{"formula": "Al6 Co1 Ge2", "sg": "P-6", "case": "uniaxial strain ε = -1.5% along [11-20]", "xc": "MACE-MPA-0 (machine-learned potential)", "cell volume per atom [Å^3/atom]": 17}
{"formula": "In1 Ni1 Pd4", "sg": "Cmmm", "case": "at 1.5 GPa", "xc": "DFT-HSE06", "cell volume per atom [Å^3/atom]": 15}
{"formula": "MgZnLa2In2", "sg": "Immm", "xc": "r2SCAN+SOC", "cell volume per atom [Å^3/atom]": 28}
{"formula": "Ta7Co6 mu phase", "xc": "DFT-r2SCAN", "cell volume per atom [Å^3/atom]": 14}
{"formula": "Li2MgY3S6", "sg": "C2/m", "xc": "DFT-PBEsol", "cell volume per atom [Å^3/atom]": 19}
{"formula": "T′-phase La2CuO4", "xc": "DFT-r2SCAN", "cell volume per atom [Å^3/atom]": 14, "experiment": "La2CuO4 (Cmce): volume 13.58 Å³/atom (diffraction)"}
{"formula": "Ag2 B2 S2 Se1 Te1", "sg": "C2", "xc": "r2SCAN+SOC", "cell volume per atom [Å^3/atom]": 19}
{"formula": "In1 Mo1 N2", "sg": "R-3m", "xc": "DFT-r2SCAN", "cell volume per atom [Å^3/atom]": 13}